Computed values

| Crystal | Space group | Case | Theory | Remark | Result | experiment |
|---|---|---|---|---|---|---|
| Sr2Zr3O8 | C2/m | - | DFT (LDA) | - | conduction-band effective mass 1.28 m₀ | - |
| Te3As4 | R-3m, #166 | -1.2% biaxial strain in the (0001) plane | rev-vdW-DF2 | - | mean density of states in a window of roughly ±0.2 eV centred on EF 0.118 states/eV per atom; strain energy 2.294 meV/atom; avg. in-plane stress (+ = tension) -1.153 GPa | - |
| AlCoRuTa | Pmmm, #47 | - | PBEsol+SOC | - | magnetization M 0.2 μB/atom | - |
| KTlCdSnSe4 | I222 | - | DFT-r2SCAN | - | calculated band gap 2.2 eV | - |
| NbAlLu2O7 | Cm, #8 | -0.8% biaxial strain in the (001) plane | DFT-PBEsol | - | calculated minimum direct band gap 4.122 eV | - |
| Ti7Ir | I4/mmm, #139 | - | DFT-PBEsol | - | mean density of states in a window of roughly ±0.2 eV centred on EF 1.707 states/eV per atom; energy relative to the Fm-3m phase -122.8 meV/atom | - |
| Al5Pt2Ti | I4/mmm, #139 | +2.4% uniaxial strain along [100] | DFT-r2SCAN | - | c 14.74 Å; calculated density 7.763 g/cm^3; ⟨dNN⟩ 2.590 Å; shortest Pt–neighbor distance in the first coordination shell 2.504 Å; distance from Pt to its farthest first-shell neighbor 2.921 Å; average lateral strain -0.553 % | - |
| Zn2Lu | P6/mmm, #191 | - | DFT-HSE06 | - | volume per atom 20 A^3/atom | - |
| SrCaMg2Ag4 | Pmm2 | +2.4% biaxial strain in the (010) plane | DFT-r2SCAN | - | distance from Ca to its farthest first-shell neighbor 3.999 Å; out-of-plane strain normal to (010) -1.841 % | - |
| Ti2NbMoSi4 | Pmmm | - | vdW-DF2 | - | volume per atom 16 A^3/atom | - |
| C10H10O4S2 | P-1 | - | HSE06+D3 | - | lattice parameter a 5.528 Å; lattice constant b 6.822 Å; c 7.549 Å; calculated density 1.645 g/cm^3; ⟨dNN⟩ 1.172 Å; shortest H–neighbor distance in the first coordination shell 1.011 Å | a = 5.563, b = 6.931, c = 7.617 Å (single crystal, 296 K, single-crystal X-ray diffraction, on the paper's own axes) |
| HoAs2O4I | P4/mmm, #123 | - | mBEEF | - | magnetization M 0.5 μB/atom | - |
| YPt4Ag | F-43m | - | DFT-HSE06 | - | volume per atom 18 A^3/atom | - |
| Zr5Se4 | I4/m, #87 | - | DFT-r2SCAN | - | formation energy per atom -1.3 eV per atom | - |
| Zn2SnCdO4 | Imm2, #44 | on the lattice of MgSnZn2O4 | HSE06+D3(BJ) | - | calculated band gap 1.7 eV | - |
| KClF6 | R-3m, #166 | - | SCAN | doubtful | conduction-band effective mass 1.99 m₀ | - |
| Sn6H16O4P2 | P-1, #2 | +1.5% biaxial strain in the (100) plane, other dimensions held | HSE06+D3 | - | conduction-band effective mass 0.60 m₀ | - |
| double perovskite tricalcium tungstate | - | +1% biaxial strain in the (100) plane | DFT-HSE06 | - | calculated band gap 4.7 eV | unstrained Ca3WO6 (P21/c): band gap = 3.6 eV (powder, diffuse reflectance) |
| Cu3Au-type Cu3Pt | - | -3% uniaxial strain along [110] | rVV10 | - | volume per atom 13 A^3/atom | - |
| CdErCsTe3 | Cmcm, #63 | -0.75% uniaxial strain along [001] | DFT-PBEsol | - | mean density of states in a window of roughly ±0.4 eV centred on EF 0.852 states/eV per atom; electron spin polarization in an energy window around EF -74.38 %; largest on-site spin moment 2.620 Bohr magnetons; strain energy 0.280 meV/atom; tension-positive uniaxial stress -0.365 GPa | - |
| HfLi2Br6 | P-31m, #162 | - | r²SCAN+D3(BJ) | - | calculated band gap 3.6 eV | - |
| LaFeO3 (lanthanum iron oxide) | P4mm, #99 | - | DFT-HSE06 | - | magnetization M 0.0 μB/atom | LaFeO3 (orthorhombic perovskite, Pnma): saturation moment per atom = 0.0088 μB (single crystal, in a saturating field, weak ferromagnetic moment of canted antiferromagnet, bulk) |
| delta′-niobium(III) nitride | P63/mmc, #194 | +3.38% shear strain between [0001] and [1-100] | PBEsol+DMFT | - | largest long-lived d-shell local moment in the paramagnetic state 0.044 Bohr magnetons; largest unscreened (instantaneous) d-shell local moment 1.566 Bohr magnetons; mass enhancement m*/m 1.074 | - |
| WMg6O8 | Fm-3m, #225 | - | DFT-PBEsol | without LO-TO splitting | highest Γ-point phonon frequency 655 cm⁻¹ | - |
| Al3Co2Fe2Si | P4/mmm, #123 | -1% uniaxial strain along [001] | SevenNet-0 (machine-learned potential) | - | strain energy 0.721 meV/atom; tension-positive uniaxial stress -2.045 GPa | - |
| Nb2MnS4Se2 | P3m1, #156 | spins alternating (10-10) planes | r²SCAN+rVV10 | doubtful: it includes the strain energy of another functional's geometry | energy relative to the FM-initialized state -83.82 meV per Mn atom | - |
| Ag3In5 | Pmmm | - | AM05 | - | mean density of states in a window of roughly ±0.2 eV centred on EF 0.344 states/eV per atom | - |
| IrSr2 | Fm-3m, #225 | - | DFT (LDA) | - | mean density of states in a window of roughly ±0.2 eV centred on EF 0.854 states/eV per atom; avg. Fermi velocity vF 3.695 10⁵ m/s | - |
| FeLa2Ba | R-3m, #166 | - | PET-OMat-S (machine-learned potential) | - | Voigt–Reuss–Hill shear modulus 7.33 GPa; modulus of elasticity (Hill average) 19.43 GPa; C11 39.45 GPa; C12 12.89 GPa; C13 9.65 GPa; C33 26.77 GPa | - |
| AgCrP2S6 (silver chromium thiophosphate) | P2/c, #13 | - | DFT-HSE06 | not the ground state | largest on-site spin moment 3.042 Bohr magnetons | - |
| C10H2F4O2S | P-1, #2 | at 4 GPa | DD-RSH-CAM | - | calculated minimum direct band gap 5.815 eV | - |
| Au5NiBi | P4/mmm | - | LAK | - | mean density of states in a window of roughly ±0.2 eV centred on EF 0.483 states/eV per atom | - |